Simulation summary

With PET-MAD-S 1.6 (machine-learned potential), we obtain for Ga₅AgRu₄ (space group P4/mmm) (remark: without LO-TO splitting) a maximum zone-center phonon frequency (no LO-TO splitting) of 234 cm⁻¹. With DFT (PBEsol), we obtain for AlW₅Ta₆ (space group Immm) a wavenumber of the lowest-lying optical phonon at the Brillouin zone centre (negative if imaginary) of 104.3 cm⁻¹. With HSE06+BSE, we obtain for C4H6N4O3Se2 (space group P-1) a lowest direct exciton binding energy of 1.595 eV, a lowest optically allowed excitonic transition energy of 3.301 eV and a refractive index at 589 nm including excitonic effects of 1.987. As measured, unstrained Fe2CoGe (F-43m) has a saturation moment per atom of 1.25 μB (polycrystal, 5 K, SQUID magnetometry at 5 T). Calculations on Fe2CoGe (space group F-43m) (+1% biaxial strain in the (110) plane) with WC yield a magnetic moment per atom of 1.3 μB per atom. With HSE06+D3, we obtain for C₂₄H₁₈N₆ (space group P1̄) (-1.2% biaxial strain in the (010) plane) a maximum first-shell H–neighbour separation r_max of 1.090 Å. Calculations on Co₆Pd (space group C2/m) with PET-OMat-S (machine-learned potential) yield a bulk elastic modulus of 180 GPa. With DFT-LDA, we obtain for Cd₄GeSiO₈ (space group P2/m) an average electron effective mass of 0.17 m_0. With WC, we obtain for ZnCa₂S₃ (space group P3̄m1) a directional harmonic mean hole mass ⟨1/m_h*⟩⁻¹ of 0.497 m_0, a C12 of 59.24 GPa, a C13 of 49.17 GPa and a C33 of 121.0 GPa. Calculations on AlRh₂Nb₂Sb (space group I4̄2d) with HSE06 hybrid DFT yield a bulk elastic modulus of 180 GPa. Calculations on Pd₆BBi₂ (space group Fm3̄m) with DFT (PBEsol) yield a VRH Poisson's ratio of 0.435, a polycrystalline longitudinal elastic wave velocity v_l of 3.758 km/s, a transverse sound velocity v_t of the polycrystalline aggregate of 1.272 km/s and a Debye temperature from elastic constants of 170.4 K. Calculations on ScAuSn (space group P-62m) with optPBE-vdW yield a DOS within ~0.2 eV of E_F of 0.629 states/eV per atom. With r2SCAN meta-GGA, we obtain for Zn₂RuTi₃ (space group P4/mmm) (+2% uniaxial strain along [001]) a DOS within ~0.2 eV of E_F of 0.429 states/eV per atom, a ΔE vs. the undeformed cell of 1.764 meV per atom and a σ (uniaxial, tension positive) of 1.954 GPa.